Formula, Space group, Case, expt., Method, Volume [Å³/atom]
monoclinic InGaO3, "C2/m, No. 12", (001)-plane biaxial strain: +1.6%, unstrained InGaO3 (P63/mmc): volume = 11.42 Å³/atom (diffraction), PET-OMAD-S (machine-learned potential), 12.6
beta-Ge3N4, P63/m, started as P63/m, -, DFT-PBEsol, 12.6
Zn2SSe, P-4m2, +2.4% uniaxial strain along [001], -, PBEsol+U, 20.9
Cu2NF, "P-4m2, No. 115", -, -, revPBE+D3, 11.7
TaVCN, "P4/mmm, No. 123", -, -, PET-OMat-S (machine-learned potential), 10.2
VTaO4, I41md, -, -, PET-OMat-S (machine-learned potential), 11.5
hafnium silicate, "F-43m, No. 216", -, HfSiO4 (I41/amd): volume = 10.73 Å³/atom (diffraction), DFT-PBE, 23.1
Mg4GeSnO8, P3m1, -, -, SevenNet-0 (machine-learned potential), 12.0
Fe3Ir6GeSi2, "P-3m1, No. 164", -, -, DFT-PBEsol, 13.1
TlCoRhF6, P42nm, -, -, PBE+U, 15.3
SrMg3 intermetallic, "P6_3/mmc, No. 194", -, -, MACE-MPA-0 (machine-learned potential), 29.9
In2GaAs2Sb, P-3m1, -, -, DFT-r2SCAN, 23.3
defect chalcopyrite mercury gallium selenide, -, (001)-plane biaxial strain: +1%, -, DFT-PBEsol, 25.7
ScInN2, R-3m, -, -, MACE-MPA-0 (machine-learned potential), 12.2
tungsten molybdenum oxide (WMoO4), "Cmmm, No. 65", -, -, DFT-PBE, 11.2
CuGaSSe, "I2_12_12_1, No. 24", -, -, DFT-PBEsol, 20.1
Ge4SnC3, "P3m1, No. 156", (0001)-plane biaxial strain: +1%, -, DFT (LDA), 15.2
hafnium niobium titanium carbide (Hf2Nb2TiC5), "I4mm, No. 107", under an applied pressure of 4 GPa, -, DFT-PBEsol, 11.1
indium gallium nitride (InGaN2), "Pmn2_1, No. 31", (001)-plane biaxial strain: -2%, -, DFT-PBE, 13.4
GeSi13, R3m, -, -, PET-OMAD-S (machine-learned potential), 20.2
CdHgTe2, P3m1, +1% biaxial strain in the (0001) plane, -, Stillinger-Weber (force field), 34.2
Hg5ZnS5Se, "P2, No. 3", -, -, DFT-PBEsol, 24.9
indium telluride (In6Te7), "P2_1/m, No. 11", -, -, PET-OMAD-S (machine-learned potential), 30.0
LiLaHfTiO6, "F-43m, No. 216", under an applied pressure of 5 GPa, -, PET-MAD-S 1.6 (machine-learned potential), 12.2